At the PBE level, Hf2ZrTiO8 (space group #115) (pressurized to 1.5 GPa) shows an a-axis lattice constant of 3.554 Å, a lattice constant c of 10.45 Å, a ρ_calc of 7.852 g/cc and a mean nearest-neighbour distance of 2.031 Å.

According to MACE-MPA-0 (machine-learned potential), Zn2HfGeO6 (space group #146) (remark: without LO-TO splitting) has a highest optical phonon frequency at Γ of 709 cm⁻¹.

According to GFN1-xTB (tight binding), Ga2Al3SbAs4 (space group #119) has a softest optical mode frequency at q = 0 (negative if unstable) of -27.08 cm⁻¹.

Experiment gives ZrO2 (tetragonal, P42/nmc) a smallest direct gap of 5.87 eV (film, nanostructure, 5 nm layers in Al2O3 nanolaminate, Al2O3 absorption subtracted, optical transmission and reflection). At the PBEsol level, ZrO2 (zirconium oxide) (space group #137) shows a computed minimum direct energy gap of 4.095 eV.

According to r2SCAN0, Pb2YNbO6 (space group Fm-3m) (on the lattice of Ba2YNbO6) has a computed minimum direct energy gap of 4.474 eV.

When unstrained Co2MnGa (L21, Fm-3m) is measured, the ordered moment is 3 μB (for Mn). According to PBE, Heusler Co2MnGa (space group #225) (uniaxially strained by -0.75% along [110]) has a mean density of states in a window of roughly ±0.2 eV centred on E_F of 0.584 states/eV per atom, a mean magnitude of the group velocity on the Fermi surface of 1.931 10⁵ m/s, a DOS spin polarization near E_F of 68.47 %, a maximum local spin moment of 2.737 μB, an E(ε) − E(0) of 0.442 meV per atom and a longitudinal stress in uniaxial tension (+) or compression (−) of -1.656 GPa.

When unstrained InGaZnO4 (amorphous) is measured, the electron mass is 0.34 m_e. At the r2SCAN+rVV10 level, InGaZnO4 (indium gallium zinc oxide) (space group #160) ((0001) in-plane biaxial strain of -1.6%) shows a conduction-band effective mass of 0.23 m0.

According to LDA, cadmium gallium oxide spinel has a directionally averaged hole effective mass (harmonic mean) of 1.492 m0.

At the LDA level, WSe3 (tungsten triselenide) (space group #129) (remark: doubtful) shows a mean density of states in a window of roughly ±0.2 eV centred on E_F of 0.325 states/eV per atom.

According to PBEsol, MnFe2Ni5 (space group C222) (+2% biaxial strain in the (001) plane) has a computed energy gap of 0.00 eV.

In the lab, Au (Fm-3m) shows a volume of 16.96 Å³/atom (diffraction). According to PBEsol, face-centered cubic gold has a volume of 17.0 Å3/atom.

According to PBEsol, LiCu6Cd (space group #123) (remark: doubtful) has a mean nearest-neighbour distance of 2.533 Å and a lattice constant c of 7.251 Å.

According to PBEsol, Li8PbO6 (octalithium plumbate) (space group #148) (-3% equibiaxial strain in (11-20), other strain components zero) has a conduction-band effective mass of 0.74 m0.

According to rigid-ion Morse (force field), ZrGe3O8 (space group C222) (+1% biaxial strain in the (001) plane, other dimensions held) has an E(ε) − E(0) of 3.350 meV per atom and a ⟨σ_∥⟩ (tension positive) of 4.664 GPa.

Experiment gives MnPtGa (P63/mmc) a volume of 15.08 Å³/atom (diffraction). According to PBE, hexagonal MnPtGa (space group #194) (spin-restricted) has a volume of 14.0 Å3/atom.

At the PET-OMAD-S (machine-learned potential) level, Ga3Al3N5As (space group #8) shows a bulk modulus B_0 of 149 GPa.